Computed values

formula & space group & system & theory & remark & K$_{0}$ [GPa] & experimental value \\
\hline
trigonal bismuth scandium indium nitride (BiSc$_{3}$In$_{2}$N$_{6}$) & #156 & - & PET-OMat-S (machine-learned potential) & - & 169 & - \\
tetragonal Pd-Pt-Ni compound PdPtNi$_{2}$ & #123 & - & SevenNet-0 (machine-learned potential) & - & 206 & - \\
monoclinic ordered Al$_{1.5}$Ga$_{0.5}$S$_{2}$Te & #8 & - & GGA-PBEsol & - & 28 & - \\
orthorhombic ordered In$_{0.75}$Ga$_{0.25}$Sb & #38 & - & GGA-PBEsol & - & 44 & - \\
orthorhombic Hf-Au-Zn compound Hf$_{4}$AuZn & #65 & - & GGA-PBEsol & - & 133 & - \\
tetragonal K$_{2}$CsOBr & #123 & - & GAM & - & 17 & - \\
tetragonal barium magnesium arsenide (BaMg$_{2}$As$_{2}$) & #139 & - & GGA-PBEsol & - & 44 & - \\
Pd3Co2CuIn6 & R-3 & - & GGA-PBEsol & - & 106 & - \\
K2NaLiZn2O4 & Cm & - & GGA-PBEsol & - & 37 & - \\
tetragonal Mg-Y compound Mg$_{2}$Y & #139 & - & PET-OMAD-S (machine-learned potential) & doubtful: it relaxed to a cell whose proportions differ from the given one's by over 8% & 37 & - \\
CuHg2AlSe4 & I-4 & - & SevenNet-l3i5 (machine-learned potential) & - & 50 & - \\
tetragonal barium mercury bismuth hydride (BaHgBiH) & #129 & - & DFT-LDA & - & 50 & - \\
tetragonal Hf-Ti-Ru-Zn compound HfTiRuZn & #139 & - & PET-MAD-S 1.6 (machine-learned potential) & - & 138 & - \\
monoclinic Al-In compound Al$_{2}$In & #12 & - & r²SCAN & - & 57 & - \\
Ca2PI & R3m & - & GGA-PBEsol & - & 35 & - \\
tetragonal V-Fe-Pd compound V$_{2}$FePd$_{5}$ & #139 & - & GGA-PBEsol & - & 206 & - \\
tetragonal ordered Mg$_{0.2}$Hg$_{0.4}$Zn$_{0.4}$Se & #119 & - & MACE-MPA-0 (machine-learned potential) & - & 46 & - \\
monoclinic ordered WSe$_{0.25}$S$_{0.75}$Te & #8 & - & PET-OMAD-S+D3(BJ) (machine-learned potential) & - & 68 & - \\
cristobalite-type BPO$_{4}$ & - & at 4 gigapascals & GGA-PBEsol & - & 70 & BPO4 (I-4): bulk modulus 56 GPa (powder, high-pressure X-ray diffraction) \\
Sr4Au2AsP & P2/m & - & PET-MAD-S 1.6+D3(BJ) (machine-learned potential) & - & 32 & - \\
YSc2AlN4 & Cmmm & - & GGA-PBEsol & - & 205 & - \\
La4RuIrAg2 & Pm & - & PET-OMat-S (machine-learned potential) & - & 49 & - \\
cubic Sc-Hg-Zn-Al compound ScHgZnAl & #216 & - & HSE & - & 81 & - \\
PtNi5Sn2 & I4/mmm & - & SevenNet-l3i5 (machine-learned potential) & - & 156 & - \\